Calculated properties

formula; space group; system; method; remark; theoretical band gap [eV]; experiment
monoclinic Lu3AlO6; #8; -; HSE06@PBE; -; 5.34; -
NiFe; -; (110) film, about 9 Å thick ({100} on the underlying cubic axes), with Al for the outermost Fe; DFT (PBE); -; 0.00; -
rocksalt yttrium(III) nitride; -; -; AM05; doubtful: the gap is so narrow that the bands may be crossed or inverted; 0.07; band gap 1.5 eV
orthorhombic Pb2SnSe3(100) surface; #71; 6.4 Å film; DFT (PBEsol); -; 0.00; Pb2SnSe3 (alloy, Fm-3m): band gap 0.1 eV (film, doped, 2 K, infrared Landau-level magneto-spectroscopy)
tetragonal Sr2ZrTiO6; #123; -; PBE+U; -; 2.52; -
InGa2N3; Cmc21; (100) surface, 9.9 Å film; HSE06@PBE; -; 2.33; -
trigonal HgCd2S2Se(11-20) surface; #156; 4.2 Å film; HSE06+D3(BJ); -; 2.63; -
In3AlAsP2Sb; Ima2; -; DFT-LDA; -; 0.21; -